L12 Au3Ni (Pm-3m), at 6 GPa / EAM (force field) / volume: 15.1 Å³/atom
GaAgSSe (P3m1) / optB88-vdW / density of states within about 0.2 eV of the Fermi level: 0.400 states/eV per atom
Cu2Mn3SbO8 (R-3m) / PBE+U / net moment: 0.86 μB/atom
GeAlAsSe (P4/mmm) / DFT-PBE / elastic constant C13: 17.43 GPa / elastic constant C33: 179.8 GPa / elastic constant C44: 36.28 GPa / Poisson's ratio (Hill average): 0.220 / longitudinal speed of sound in a polycrystal: 5.088 km/s / transverse speed of sound in a polycrystal: 3.048 km/s
zirconium tantalum niobium nitride ZrTaNb4N6 (P3m1) / DFT-PBEsol / density of states within about 0.4 eV of the Fermi level: 0.247 states/eV per atom
1T-HfSe2 (P-3m1) / GW (G0W0@PBE) / computed smallest direct gap: 2.142 eV; vs measured: smallest direct gap = 2.02 eV (1T, reflectivity)
yttrium lutetium tantalum oxide YLuTa2O8 (C2) / mBJ / computed smallest direct gap: 5.437 eV
tungsten titanium carbide WTiC2 (P-6m2) / DFT-PBEsol / volume: 11.7 Å³/atom